PBEsol gives ZrTiSi2 [Pmn21] a V/N of 15.9 Å^3/atom.

PBE predicts that Li2BrCl [P4/mmm] has a V/N of 19.1 Å^3/atom.

r2SCAN predicts that Ni3IrGe2Si2 [I4mm] has a V/N of 12.8 Å^3/atom.

Stillinger-Weber (force field) predicts that Cd3S2Se [Cm] has a V/N of 25.8 Å^3/atom.

MACE-MPA-0 (machine-learned potential) gives CoFe [P21/m] a V/N of 11.6 Å^3/atom. As measured, CoFe (Pm-3m) has a volume of 11.66 Å³/atom (diffraction).

PBE predicts that Ru9Hg3BC2 [P-3m1] has a V/N of 14.0 Å^3/atom.

PBEsol gives Zn4Se3Te [Amm2] a V/N of 23.8 Å^3/atom.

PET-OMat-S (machine-learned potential) gives FeCoB [Fmmm] a V/N of 8.8 Å^3/atom.

SevenNet-l3i5 (machine-learned potential) predicts that InGaPSb [Pmm2] has a V/N of 28.0 Å^3/atom.

MACE-MPA-0 (machine-learned potential) predicts that Sn2GeSiO8 [Imm2] has a V/N of 10.7 Å^3/atom.

PET-OMat-S (machine-learned potential) gives Mo3CrN4 [P-6m2] a V/N of 9.6 Å^3/atom.

PBE gives ZnGeO3 [R32] a V/N of 10.2 Å^3/atom.

PET-OMat-S (machine-learned potential) predicts that wurtzite InN has a V/N of 16.1 Å^3/atom. Experiment gives InN (P63mc) a volume of 15.39 Å³/atom (diffraction).

PBEsol gives HfSiO4 [Cmmm] a V/N of 10.1 Å^3/atom. Experimentally, HfSiO4 (I41/amd) has a volume of 10.73 Å³/atom (diffraction).

RPBE gives rock-salt BaO [Fm-3m] a V/N of 22.6 Å^3/atom.

PBEsol predicts that CaMn2Ge2 [I4/mmm] has a V/N of 16.8 Å^3/atom. In the lab, it shows a volume of 18.92 Å³/atom (diffraction).